DFT results

SCAN gives rocksaline MgMoN2 ((11-20) plane strained biaxially by +2.4%, remaining dimensions unchanged) a calculated smallest direct gap of 1.683 eV.
DFT (PBEsol) gives CsMg4PAs2 [P4/mmm] (-1% biaxial strain in the (100) plane) (remark: without LO-TO splitting) a highest optical phonon frequency at Γ of 320 cm^-1.
r2SCAN meta-GGA gives Cd5OSe4 [I-4m2] a lowest zone-center optical phonon frequency (negative if imaginary) of 30.53 cm^-1.
r2SCAN meta-GGA gives c-zirconium(IV) nitride [I-43d] (ε_biax = -1% in the (001) plane) a lowest zone-center optical phonon frequency (negative if imaginary) of 132.6 cm^-1.
r2SCAN meta-GGA predicts that CuInS2 (copper indium sulfide) [R3m] has a heat of formation of -0.59 eV atom⁻¹. In experiments on CuInS2 (I-42d), the formation enthalpy is -222 kJ/mol, or -0.574 eV per atom (give or take 0.034, from 902 to 1,110 K, by Knudsen-cell mass spectrometry).
DFT (PBEsol) predicts that Ag2HfZn3 [P4/mmm] has a heat of formation of -0.12 eV atom⁻¹.
SevenNet-0+D3(BJ) (machine-learned potential) gives TeP2O6F2 [P-3] (+1% biaxial strain in the (0001) plane) (remark: without LO-TO splitting) a highest optical phonon frequency at Γ of 954 cm^-1.
DFT-LDA gives Cu2Ga2STe3 [C2] an orientationally averaged effective hole mass (harmonic average) of 0.135 m_e.
DFT (PBEsol) gives La4AuGa [P4/mmm] a product of resistivity and electron mean free path along the c direction of 18.22 10⁻¹⁶ Ω m².
r2SCAN meta-GGA gives PbZn3SeTe3 [Pmm2] a lowest zone-center optical phonon frequency (negative if imaginary) of 24.43 cm^-1, an ε∞ (isotropic average) of 8.115 and a zero-frequency electronic refractive index (directional average) of 2.849.
r²SCAN0 predicts that Be2Hg2STe3 [Pmm2] ((001) plane strained biaxially by -3%, remaining dimensions unchanged) has a calculated smallest direct gap of 1.970 eV.
r2SCAN meta-GGA predicts that YNiP [P63/mmc] has a lowest zone-center optical phonon frequency (negative if imaginary) of 124.5 cm^-1.
SCAN gives La3CoSb [Pm-3m] a V/N of 28.9 Å^3/atom.
LDA (VWN) predicts that TiN (titanium nitride) [P-6m2] has a density of states N(E) averaged over approximately EF ± 0.2 eV of 1.002 states/eV per atom, a Fermi velocity averaged over the Fermi surface of 2.274 10⁵ m/s and a highest spin magnetic moment among all atomic sites of 0.000 μ_B.
DFT (PBEsol) predicts that Hf2ZrRh [P4/mmm] (uniaxial strain ∥ [110]: +0.8%) has a V/N of 19.2 Å^3/atom.
DFT (PBEsol) predicts that Sr2ZnCd3Ga2Si2 [C2] has a V/N of 21.3 Å^3/atom.
SevenNet-0 (machine-learned potential) predicts that Ba3Mg4O7 [Immm] has a V/N of 17.1 Å^3/atom.
DFT (PBEsol) gives Be2Cd3STe4 [R3m] a heat of formation of -0.28 eV atom⁻¹.
r2SCAN meta-GGA gives ordered Mg0.5Cd0.5Te [R3m] (-3% [0001] uniaxial strain, lateral dimensions fixed) a calculated energy band gap of 1.85 eV.
r²SCAN+D3(BJ) predicts that BaSr3Te2Br4 [Pm] (remark: doubtful) has an electron effective mass of 0.61 m_e.
r²SCAN+SOC gives CaFeMnP2 [I-4m2] a density of states N(E) averaged over approximately EF ± 0.2 eV of 0.835 states/eV per atom.
MACE-MPA-0 (machine-learned potential) predicts that Cu2CdSnSeTe3 [Cm] (uniaxial strain ∥ [010]: -3%) has an E_strained − E_unstrained of 4.194 meV/atom and a longitudinal stress in uniaxial tension (+) or compression (−) of -1.491 GPa.
DD-r²SCANH predicts that CdHfF6 [Fm-3m] (fixed ZnHfF6 cell) has a calculated smallest direct gap of 12.45 eV.
DFT (PBEsol) gives Ca2O2Cl3 [C2/m] (-2% uniaxial strain along [100]) a lowest zone-center optical phonon frequency (negative if imaginary) of 88.94 cm^-1.
RPA@PBEsol gives TaIrTiAl [F-43m] (remark: not the ground state; doubtful: it includes the strain energy of another functional's geometry) a heat of formation of -0.45 eV atom⁻¹.
HSE06 hybrid DFT predicts that γ-iron disilicide has a calculated energy band gap of 0.00 eV. As measured, FeSi2 (β, orthorhombic, Cmce) has a band gap of 0.87 eV (298 K, direct).
PBEsol+DMFT predicts that Hf3Mn2In [Cmmm] (fixed Hf3Ti2In cell) has a calculated energy band gap of 0.00 eV.
DFT (PBEsol) gives Ba2In2O5 (barium indate) [P4/mmm] an elastic stiffness coefficient c33 of 128.9 GPa, an elastic stiffness coefficient c44 of 36.92 GPa and a Hill-averaged Poisson ratio of 0.375.
r2SCAN meta-GGA predicts that BaP2O6 (barium metaphosphate) [P-31m] (fixed RaP2O6 cell) has a calculated energy band gap of 4.89 eV.
DFT (PBEsol) gives MnPt5 [Cmmm] a lowest zone-center optical phonon frequency (negative if imaginary) of 98.58 cm^-1.
HSE06 hybrid DFT predicts that ZrIrCoAl [F-43m] has a K0 of 182 GPa.
HISS predicts that GaPSSe3 [P1] (ε_biax = +1% in the (001) plane) has a calculated energy band gap of 3.02 eV.